{"formula": "Ti4ZrC4", "sg": "I4/m, no. 87", "xc": "DFT (PBEsol)", "ΔEf [eV per atom]": -0.9}
{"formula": "NaBiCl6", "sg": "R-3m, no. 166", "xc": "r2SCAN meta-GGA", "ΔEf [eV per atom]": -0.9}
{"formula": "HfZr3VO10", "sg": "R3m", "xc": "r2SCAN meta-GGA", "ΔEf [eV per atom]": -3.5}
{"formula": "YIrIn", "sg": "C2/m, no. 12", "xc": "DFT (PBEsol)", "ΔEf [eV per atom]": -0.6}
{"formula": "ordered Mo0.5W0.5O3", "sg": "P4mm, no. 99", "xc": "DFT (PBEsol)", "ΔEf [eV per atom]": -2.1}
{"formula": "KMg4Bi3", "sg": "R-3m, no. 166", "xc": "DFT (PBEsol)", "ΔEf [eV per atom]": -0.3}
{"formula": "In3Ga4P3As4", "sg": "R3m, no. 160", "xc": "TM", "remark": "doubtful: it includes the strain energy of another functional's geometry", "ΔEf [eV per atom]": -0.2}
{"formula": "In3AlNAs3", "sg": "P3m1, no. 156", "xc": "rev-vdW-DF2", "remark": "doubtful: it includes the strain energy of another functional's geometry", "ΔEf [eV per atom]": -0.1}
{"formula": "MgYPd", "sg": "P-62m, no. 189", "xc": "PET-OMat-S (machine-learned potential)", "ΔEf [eV per atom]": -0.7}
{"formula": "ordered Sn0.5Si2.5N4", "sg": "F-43m, no. 216", "xc": "HSE06 hybrid DFT", "ΔEf [eV per atom]": -0.8}
{"formula": "ordered GaTe0.5Se0.5", "sg": "P-3m1, no. 164", "xc": "BEEF-vdW", "ΔEf [eV per atom]": -0.5}
{"formula": "Fe5GaZn2", "sg": "P4/mmm", "xc": "SevenNet-0 (machine-learned potential)", "ΔEf [eV per atom]": -0.1}
{"formula": "CrRu2ZnGa", "sg": "Pmmn, no. 59", "xc": "r2SCAN meta-GGA", "remark": "doubtful: it includes the strain energy of another functional's geometry", "ΔEf [eV per atom]": -0.1}
{"formula": "Sc3As2Se", "sg": "C2/c", "xc": "DFT (PBEsol)", "ΔEf [eV per atom]": -1.6}
{"formula": "MoIr3Co2", "sg": "P-6m2", "xc": "r2SCAN meta-GGA", "ΔEf [eV per atom]": -0.1}
{"formula": "V2TiMoS8", "sg": "Pmm2, no. 25", "xc": "r2SCAN+D3(BJ)", "ΔEf [eV per atom]": -1.1}
{"formula": "Sn5CdTe6", "sg": "C2/m", "xc": "SG4", "ΔEf [eV per atom]": -0.3}
{"formula": "NaZnF3", "sg": "R3c", "xc": "r2SCAN meta-GGA", "ΔEf [eV per atom]": -2.8, "measured": "NaZnF3 (Pnma): formation enthalpy = -1341 kJ/mol (powder, 298 K, quantitative DTA of the reaction NaF + ZnF2)"}
{"formula": "ordered Hf0.5Zr0.5N", "sg": "P-6m2, no. 187", "case": "started as P-6m2", "xc": "revTPSS", "remark": "doubtful: it includes the strain energy of another functional's geometry", "ΔEf [eV per atom]": -1.8}
{"formula": "Zn2GaAl", "sg": "Pmma", "xc": "DFT (PBEsol)", "ΔEf [eV per atom]": 0.0}
{"formula": "WRh", "sg": "Amm2, no. 38", "xc": "MACE-MPA-0 (machine-learned potential)", "ΔEf [eV per atom]": -0.1}
{"formula": "Ni2AuIn", "sg": "P4_2/mmc, no. 131", "xc": "DFT (PBEsol)", "ΔEf [eV per atom]": -0.1}
{"formula": "Sc2Zn2SiGe", "sg": "P-6m2", "xc": "DFT (PBEsol)", "ΔEf [eV per atom]": -0.6}
{"formula": "ScSbY2O6", "sg": "R3, no. 146", "xc": "DFT (PBEsol)", "ΔEf [eV per atom]": -3.0}